First-principles data

NiGe<sub>2</sub> in Cmce, #64 was studied in MGGAC, where its electronic density of states near the Fermi level (within about 0.4 eV) equals 0.352 states/eV per atom. Ag<sub>4</sub>CuAl<sub>3</sub> in P2/m, #10 was studied in SevenNet-0 (machine-learned potential), where its volume equals 16.3 A^3/atom. Within DFT-PBEsol, CuInSe<sub>2</sub> in C2/m, #12 is found to have a bulk modulus B of 70 GPa. Experimentally, CuInSe2 (I-42d) has a bulk modulus of 72 GPa (X-ray diffraction in a diamond anvil cell). Within MACE-MPA-0 (machine-learned potential), Sr2In6Pb in P-3m1 is found to have an elastic stiffness c44 of 4.44 GPa, a Hill-averaged Poisson ratio of 0.441, a longitudinal wave speed c<sub>L</sub> in a polycrystal of 2.304 km/s, a speed of sound (shear waves, polycrystal) of 0.749 km/s and a θ<sub>D</sub>^el of 80.98 K. Within SG4, Y<sub>3</sub>B in R-3m, #166 (fixed Y<sub>3</sub>C cell) is found to have an electronic density of states near the Fermi level (within about 0.2 eV) of 1.610 states/eV per atom and a mean Fermi velocity ⟨v<sub>F</sub>⟩ of 2.067 10⁵ m/s. CoPtNiSi3 in Pmm2 (+1% biaxial strain in the (100) plane) was studied in TPSS, where its electronic density of states near the Fermi level (within about 0.2 eV) equals 0.543 states/eV per atom. Within DFT-PBEsol, Sb<sub>2</sub>GaP<sub>2</sub>As in Imm2, #44 (fixed In<sub>2</sub>GaP<sub>2</sub>As cell) is found to have an electronic density of states near the Fermi level (within about 0.2 eV) of 0.501 states/eV per atom. Within r2SCAN+D3(BJ), C<sub>20</sub>H<sub>12</sub>N<sub>4</sub>NiS<sub>8</sub> in P-1, #2 (1 GPa) is found to have a magnetic moment per atom of 0.02 μB/atom.